| Formula | Space group | System | Method | Remark | Result | observed |
|---|---|---|---|---|---|---|
| orthorhombic scandium vanadium oxide ScVO3 | Ibca | - | r²SCAN | - | density 4.31 g/cm³; energy above competing phases 26 meV/atom; cohesive energy 6.67 eV/atom | - |
| hexagonal BN | P6_3/mmc | - | r2SCAN+rVV10, without spin-orbit coupling, over all directions | - | electron effective mass 0.50 electron masses | - |
| monoclinic In4Sb2Se9 | P2_1/m | - | HSE06+D3 | - | calculated band gap 1.6 eV | - |
| Zr4C3 | C2/m | dilute Ta solute | r²SCAN | - | heat of solution of Ta -0.02 eV; heat of solution of Ta at saturation 0.08 eV; change of volume by one atom of Ta -4.2 Å³ | - |
| Cu2Sb-type AlMnGe | P4/nmm | double counting: fixed, kelvin: 600 | r2SCAN+DMFT at 600 K with a fixed double counting, paramagnetic | - | paramagnet's gap by DMFT 0.0 eV | AlMnGe (P4/nmm): band gap 0 eV (metallic, no gap) |
| triclinic yttrium copper cobalt oxide Y7Cu16CoO32 | P1 | - | r2SCAN+U | - | bulk modulus 163 GPa | - |
| Ca3Al2O6 | R3 | - | HSE | - | calculated least direct gap 5.29 eV | - |
| rhombohedral Ni-Rh compound Ni3Rh2 | R-3m | - | r²SCAN | - | volume 12 Å³ per atom | - |
| CaMg28Cr2VO32 | Fmm2 | - | HSE | - | volume 10 Å³ per atom | - |
| InTe7S16 | R-3m | - | HSE06+D3 | - | density 4.59 g/cm³; energy above competing phases 151 meV/atom | - |
| tetragonal Co-Ni compound Co4Ni | I4/m | (121) face | r²SCAN | - | work function 5.0 eV | - |
| orthorhombic Ir-Ga compound Ir2Ga | Pnma | - | r2SCANh | - | formation energy -0.3 eV per atom | - |
| CdTi6N4 | Cmcm | - | GGA-PBEsol | - | magnetic moment 0.0 μB per atom | - |
| triclinic WO3 | P-1 | (100) face | r²SCAN | - | surface energy 1.0 J/m² | - |
| orthorhombic bismuth zirconium oxide Bi2ZrO5 | Pnma | (001) face | r²SCAN | - | surface energy 0.7 J/m² | - |
| triclinic iron oxide Fe13O15 | P-1 | - | r2SCAN+U | - | magnetic moment 0.0 μB per atom | - |
| trigonal Ti-Tc-Ga compound TiTcGa | P-3m1 | - | r²SCAN | - | shear modulus 53 GPa; Young's modulus 145 GPa | - |
| Ba4Ir2O9 | P-3m1 | neutral O vacancy | r²SCAN | - | change of the net moment by a vacancy 0.00 μB | - |
| TlBiO3 | R3c | - | G0W0@r2SCAN (with r2SCAN's spin-orbit coupling added) | - | calculated least direct gap by G0W0 with spin-orbit coupling 2.47 eV; calculated excess of the least direct gap over the band gap by G0W0 with spin-orbit coupling 0.02 eV | - |
| tetragonal ordered CdTe0.2S0.8 | I-4m2 | - | r²SCAN | - | volume 27 Å³ per atom | - |
| monoclinic zinc indium gallium oxide ZnInGaO4 | P2/m | - | HSE | - | calculated least direct gap 3.35 eV; calculated band gap with spin-orbit coupling 3.02 eV; density 6.38 g/cm³; energy above competing phases 12 meV/atom | ZnInGaO4 (R-3m): band gap 3.5 eV (single crystal), band gap 3.27 eV (powder, optical gap), density 6.1 g/cm³ (single crystal, epitaxial film, X-ray reflectivity) |
| monoclinic Ge2AsTe6 | C2/c | - | r2SCAN+rVV10 | - | lowest optical vibration at Γ 36 cm⁻¹; highest vibration at Γ, without the longitudinal shift 178 cm⁻¹ | - |
| Hf2Ta2Al3 | P6/mmm | - | r²SCAN | - | shear modulus 104 GPa; Young's modulus 253 GPa | - |
| scheelite-type NdAsO4 | - | - | HSE | 4f levels left out | calculated band gap 6.2 eV | - |